Simulation summary

crystal	symmetry	case	functional	remark	result	measured
CdBe3Se4	P-43m	-	HSE06	-	calculated Eg 3.62 eV	-
ZnRuZrSc	F-43m	-	HSE06	-	D(E) averaged from about 0.2 eV below to about 0.2 eV above EF 0.561 states/eV per atom	-
MoRh5	P-62m	on the lattice of MoPd5	PBEsol	-	ρλ product along [001] 5.028 10⁻¹⁶ Ω m²	-
Al2Fe3Hf	Cmmm	-	r2SCAN	doubtful: the cell isn't fully relaxed	D(E) averaged from about 0.4 eV below to about 0.4 eV above EF 0.655 states/eV per atom; spin polarisation in the vicinity of the Fermi level -39.76 %; maximum local spin moment 2.302 μB	-
AlGaAg2Se4	I-42m	-	MACE-MPA-0 (machine-learned potential)	-	C44 19.67 GPa; νH 0.352; polycrystalline longitudinal sound velocity 3.709 km s⁻¹; polycrystalline shear wave velocity 1.773 km s⁻¹; θD from the mean sound velocity 201.7 K	-
YZn2AlSi	Imm2	-	HSEsol	-	cell volume per atom 17.3 Å^3/atom	-
Cu3Ir	I4/mmm	-	PET-MAD-S 1.6 (machine-learned potential)	-	frequency of the lowest Γ-point optical mode (negative values denote imaginary frequencies) 140.0 cm^-1	-
Pt2Rb3KH4	P-4m2	-	WC	-	cell volume per atom 25.0 Å^3/atom	-
chalcopyrite CdSiAs2	-	+2% biaxial strain in the (100) plane, other dimensions held	HSE06	-	calculated Eg 1.14 eV	unstrained CdSiAs2 (I-42d): band gap 1.6 eV
rock salt TiN	-	-	HSE06	-	cell volume per atom 9.3 Å^3/atom	volume 9.49 Å³/atom (diffraction)
Fe3Ga	Immm	-	PBEsol	-	cell volume per atom 11.6 Å^3/atom	Fe3Ga (Pm-3m): volume 12.45 Å³/atom (diffraction)
InCu5	P-62m	-	SevenNet-0 (machine-learned potential)	-	formation energy 0.03 eV atom⁻¹	-
LaSc2Si6	P6/mmm	-	AM05+SOC	doubtful: it includes the strain energy of another functional's geometry	formation energy -0.52 eV atom⁻¹	-
Pt2TiS2Se4	P3m1	at 2 GPa	LDA	-	D(E) averaged from about 0.2 eV below to about 0.2 eV above EF 0.292 states/eV per atom	-
CuRhTi4	Cmmm	-	r2SCAN+SOC	-	formation energy -0.39 eV atom⁻¹	-
CdLi2GeSe2Te2	Fmm2	+2% biaxial strain in the (010) plane, other dimensions held	PBEsol	-	strain-induced change in total energy 4.587 meV/atom; average in-plane stress (tensile positive) 1.308 GPa	-
Rh3Pt	P4/mmm	-	PBEsol	-	basal-plane resistivity due to electron-phonon scattering at 300 K 5.882 μΩ-cm; phonon-induced electrical resistivity in the c direction at 300 K 7.030 μΩ-cm; dimensionless electron–phonon coupling λel-ph 0.357; mean free path of electrons at 300 K 7.302 nm	-
Cd3MgO4	P-43m	+1.5% uniaxial strain along [110]	HSE06	-	calculated density 5.846 g/cc; mean nearest-neighbour distance 2.067 Å; distance from oxygen to the closest atom in its first coordination shell 1.988 Å; largest O–ligand distance in the first coordination shell 2.199 Å; strain averaged over the two transverse directions -0.593 %	-
GaRbCl3	C2/m	-	LDA	-	directionally averaged hole effective mass (harmonic mean) 2.481 m0	-
MgZnS2	R3m	-4.5% biaxial strain in the (0001) plane, other dimensions held	PET-OMat-S (machine-learned potential)	-	strain-induced change in total energy 42.99 meV/atom; average in-plane stress (tensile positive) -7.769 GPa	-
Pd6WMg	P4/mmm	-	HSE06	-	frequency of the lowest Γ-point optical mode (negative values denote imaginary frequencies) 99.62 cm^-1	-
Hf4CN3	Pmmm	-	HSE06	-	formation energy -1.64 eV atom⁻¹	-
AcCuTeO6	P312	+1.2% shear strain between [11-20] and [0001]	HSE06	-	frequency of the lowest Γ-point optical mode (negative values denote imaginary frequencies) 96.32 cm^-1	-
BaSeI	Immm	-	r2SCAN	-	electron effective mass m* 0.85 m0	-